DFT results

HSE06 gives AuCuGa2Te4 (space group No. 121) a computed electronic band gap of 0.3 eV.
r2SCAN gives Ti8Fe2ZnCd (space group No. 139) (+1.5% [001] uniaxial strain, lateral dimensions fixed) a computed electronic band gap of 0.0 eV.
LDA gives Ce2TeH4 (space group No. 166) a computed electronic band gap of 0.0 eV.
r2SCAN gives ZrSn2GeO8 (space group I-4) a computed electronic band gap of 2.9 eV.
optPBE-vdW predicts that La2GaSi2 (space group P4/mbm) has a computed electronic band gap of 0.0 eV.
PBEsol+D3(BJ) predicts that Cu2SnBr6 (space group No. 148) has a computed electronic band gap of 0.2 eV.
DD-r2SCANH predicts that SrCdC2N4 (space group No. 10) has a computed electronic band gap of 4.5 eV.
HSE06 predicts that LaPtIn3 (space group No. 107) (+1% equibiaxial strain in (001)) has a computed electronic band gap of 0.0 eV.
HSE06 gives LaYRu2Si2 (space group No. 99) a computed electronic band gap of 0.0 eV.
PBEsol predicts that calcium metatantalate (CaTa2O6) (space group No. 12) has a computed electronic band gap of 4.2 eV. In the lab, CaTa2O6 (phase not stated) shows a band gap of 4.0 eV.
HSE06 predicts that HgPbF6 (space group No. 148) has a computed electronic band gap of 2.9 eV.
rSCAN predicts that Li2Be2PAs (space group No. 187) has a computed electronic band gap of 1.5 eV.
PBEsol gives SrCuSeF (space group No. 129) (-1% [110] uniaxial strain) a computed electronic band gap of 1.3 eV. Measurements on SrCuSeF (P4/nmm) find a band gap of 2.8 eV (film, UV-vis-NIR optical transmission).
HISS+SOC gives Rb2InLaI6 (space group No. 146) (P = 1 GPa) a computed electronic band gap of 3.3 eV.
PBEsol predicts that AgCuAl2S4 (space group No. 121) (cell parameters taken from AgCuAl2Se4) has a computed electronic band gap of 0.6 eV.
HSE06 predicts that L12 TiIr3 (P = 2 GPa) has a computed electronic band gap of 0.0 eV.